First-principles data

[r2SCAN+SOC] orthorhombic Cs2GeP2 (Ibam), -3.6% equibiaxial strain in (100): theoretical band gap E_g = 1.4 eV
[DD-RSH-CAM] orthorhombic hafnium oxide (Pca21), -1% equibiaxial strain in (100): theoretical band gap E_g = 7.2 eV; vs experiment: unstrained HfO2 (phase not stated): band gap 5.68 eV (approximate value)
[PBEsol+D3(BJ)] BaLi2AlS4 (I222): theoretical band gap E_g = 0.0 eV
[AM05] rhombohedral In2Al3P2Sb3 (R3m): theoretical band gap E_g = 0.0 eV
[HSE06] hexagonal In3PAs2 (P63mc): theoretical band gap E_g = 0.7 eV; vs experiment: In3PAs2 (alloy, F-43m): band gap 0.7 eV (0 K, transmission edge and photoluminescence)
[HSEsol+SOC] monoclinic intermetallic Ba4CuAu (P2/m): theoretical band gap E_g = 0.0 eV
[HSE06] trigonal YHf2N3 (yttrium hafnium nitride) (P-3m1), under uniaxial strain of +2% in the [0001] direction: theoretical band gap E_g = 0.0 eV
[r2SCAN+SOC] monoclinic MgCd2Zn4O7 (magnesium cadmium zinc oxide) (Cm): theoretical band gap E_g = 1.3 eV
[HSE06] rhombohedral In2GaAl2P5 (indium gallium aluminum phosphide) (R3m), external pressure of 1 GPa: theoretical band gap E_g = 1.9 eV
[rMS-RPBEl] WC-type zirconium monosulfide, -1% equibiaxial strain in (10-10): theoretical band gap E_g = 0.0 eV; vs experiment: unstrained ZrS (NaCl type, Fm-3m): band gap 0 eV (a metal, no gap)
[M06-SX] cubic intermetallic MgYPdAg (F-43m): theoretical band gap E_g = 0.0 eV
[r2SCAN+D3(BJ)-ATM] orthorhombic InGa2AlAs4 (indium gallium aluminum arsenide) (Pmm2), +1.6% equibiaxial strain in (100): theoretical band gap E_g = 0.8 eV
[HISS] MnFeInGa (Pmmm): theoretical band gap E_g = 0.0 eV
[HSE06] tetragonal Rb2ZnGeTe4 (I-42m): theoretical band gap E_g = 1.4 eV
[LDA] ZrMoRu (I4mm): theoretical band gap E_g = 0.0 eV
[HSE06] orthorhombic CaCdCu4O6 (calcium cadmium copper oxide) (Pmm2), -3% equibiaxial strain in (100): theoretical band gap E_g = 0.0 eV
[TPSSh] HgZn7S6Te2 (P3m1), +3% biaxial strain in the (0001) plane: theoretical band gap E_g = 1.0 eV
[DD-PBE0] BeCdZn2Se4 (Pmm2): theoretical band gap E_g = 2.4 eV
[PBEsol] orthorhombic silver dicyanamide (Pnma), -3% [001] uniaxial strain, lateral dimensions fixed: theoretical band gap E_g = 3.3 eV
[r2SCANh] tetragonal CaRuO4 (calcium ruthenium oxide) (I41/a): theoretical band gap E_g = 1.7 eV
[M06-SX] trigonal Pb3Zr2HfO9 (lead zirconium hafnium oxide) (P3m1): theoretical band gap E_g = 4.5 eV
[LDA] monoclinic magnesium orthotitanate (C2/m), same cell size and shape as Mg2HfO4: theoretical band gap E_g = 2.6 eV
[PBEsol] tetragonal MgZn2O3 (magnesium zinc oxide) (I4/mmm), +1.6% equibiaxial strain in (001): theoretical band gap E_g = 1.5 eV; vs experiment: MgZn2O3 (alloy, P63mc): band gap 3.99 eV (film, optical transmission)
[HSEsol] orthorhombic cuprous oxide (Cmcm): theoretical band gap E_g = 2.0 eV; vs experiment: Cu2O (cuprite, Pn-3m): band gap 2.17 eV